With PBEsol, we obtain for LiSrO$_{2}$ (P4/mmm, tetragonal) (on the lattice of SrAgO2) (remark: doubtful) an unscreened plasma frequency along c of 1.333 eV and a ρ$_{0}$ × λ (∥ c) of 38.64 10⁻¹⁶ Ω m².
With PET-MAD-S 1.6 (machine-learned potential), we obtain for ordered In$_{0.6}$Al$_{0.4}$P$_{0.6}$As$_{0.4}$ (Imm2, orthorhombic) (+2% biaxial strain in the (001) plane) an average volume per atom of 25.0 A^3/atom.
Calculations on Ru$_{2}$Mo$_{3}$Cr (R-3m, rhombohedral) with HSE12s yield a N(E) within ~0.4 eV of E$_{F}$ of 0.560 states/eV per atom, a G$_{VRH}$ of 122.6 GPa, a modulus of elasticity (Hill average) of 321.5 GPa, a highest Gamma-point phonon wavenumber of the calculated cell of 396.8 cm⁻¹, a Cr$_{2}$Ru–Mo$_{2}$Ru mixing energy (Fd-3m endmembers as reference) of -14.71 meV atom⁻¹ and a ν$_{H}$ of 0.311.
Calculations on Zr2CN (Pmmn) (on the lattice of Nb2CN) with HSE06 yield a computed VBM–CBM gap of 0.00 eV.
Calculations on antifluorite Li$_{2}$O (+2.25% shear strain between [001] and [110]) with r²SCAN yield a lowest zone-center optical phonon frequency (negative if imaginary) of 440.1 cm⁻¹, a mean high-frequency relative permittivity of 2.736 and a mean long-wavelength refractive index of 1.654. Measurements on unstrained Li2O (Fm-3m) find an electronic permittivity of 2.68 (infrared reflectivity) and a refractive index of 1.644 (at 589.3 nm, 293 K).
Calculations on NbHfSi$_{2}$C$_{4}$ (P3m1, trigonal) (-0.75% biaxial strain in the (0001) plane) with HSE06 yield a computed VBM–CBM gap of 0.00 eV.
With PET-OMAD-S (machine-learned potential), we obtain for ordered CuTi$_{2}$Sb$_{0.5}$P$_{2.5}$ (Fmm2, orthorhombic) a G$_{VRH}$ of 63.40 GPa, a modulus of elasticity (Hill average) of 164.0 GPa, a highest Gamma-point phonon wavenumber of the calculated cell of 350.7 cm⁻¹, a CuTi$_{2}$Sb$_{3}$–CuTi$_{2}$P$_{3}$ mixing energy (P-4m2 endmembers as reference) of 74.38 meV atom⁻¹, a ν$_{H}$ of 0.293 and a longitudinal sound velocity v$_{l}$ (polycrystalline) of 6.239 km s⁻¹.
Calculations on Al$_{5}$Mg (P-62m, hexagonal) with r²SCAN yield an average volume per atom of 16.9 A^3/atom.
Calculations on MnVK$_{2}$F$_{6}$ (Fm-3m, cubic) with SevenNet-0 (machine-learned potential) (remark: without LO-TO splitting) yield a highest-frequency Γ mode without LO–TO splitting of 435 cm⁻¹.
With TASK, we obtain for CaLiP (P-62m, hexagonal) a directionally averaged hole effective mass (harmonic mean) of 0.425 m0.
Calculations on Sr$_{2}$Sb$_{2}$O$_{2}$S$_{3}$ (C2/m, monoclinic) (-2.4% biaxial strain in the (001) plane) with PBEsol yield a strain energy E$_{s}$ of 9.136 meV atom⁻¹ and an average in-plane stress (σ$_{xx}$ + σ$_{yy}$)/2 (tensile > 0) of -2.976 GPa.
With AM05+SOC, we obtain for Al$_{3}$Rh$_{2}$Ru (P4/mmm, tetragonal) a N(E) within ~0.2 eV of E$_{F}$ of 0.272 states/eV per atom.
With SevenNet-0+D3(BJ) (machine-learned potential), we obtain for HgPbMg$_{2}$Te$_{4}$ (P3m1, trigonal) an average volume per atom of 36.4 A^3/atom.
Calculations on AlZr$_{3}$C (Pm-3m, cubic) with r²SCAN yield a lowest zone-center optical phonon frequency (negative if imaginary) of 165.6 cm⁻¹.
Calculations on Co$_{4}$AlNb (F-43m, cubic) with PBEsol yield a bulk modulus of 239 GPa.
With PBEsol, we obtain for SrRaSeTe (R3m, rhombohedral) an electron band mass of 0.38 m0.
Calculations on PbCl2 (P21/m) (+1.5% biaxial strain in the (100) plane) with AM05 yield an average volume per atom of 29.9 A^3/atom. When unstrained PbCl2 (Pnma) is measured, the volume is 25.91 Å³/atom (diffraction).
With SevenNet-0 (machine-learned potential), we obtain for Gd2YAg2Al (I4mm) an average volume per atom of 24.7 A^3/atom.
With PET-MAD-S 1.6 (machine-learned potential), we obtain for Hf5Mo (Cmmm) a lowest zone-center optical phonon frequency (negative if imaginary) of 67.17 cm⁻¹.
With r²SCAN, we obtain for CdPbF6 (R-3) (remark: without LO-TO splitting) a highest-frequency Γ mode without LO–TO splitting of 540 cm⁻¹.
With r2SCAN+D3(BJ)-ATM, we obtain for spinel CuGa2O4 (Fd-3m) a computed VBM–CBM gap of 0.00 eV. When CuGa2O4 (amorphous) is measured, the optical gap is 3.59 eV (film, as-deposited by RF sputtering, not crystallized, Tauc plot).
With MACE-MPA-0 (machine-learned potential), we obtain for MnSi2 (P6222) a ΔH$_{f}$ of -0.44 eV atom⁻¹.
With MS2, we obtain for ZrSc$_{2}$CdO (P4/mmm, tetragonal) an average volume per atom of 17.4 A^3/atom.
With r²SCAN, we obtain for MgCu$_{2}$SiS$_{4}$ (I-42m, tetragonal) an average volume per atom of 18.5 A^3/atom. When MgCu2SiS4 (Pmn21) is measured, the volume is 18.83 Å³/atom (293 K, diffraction).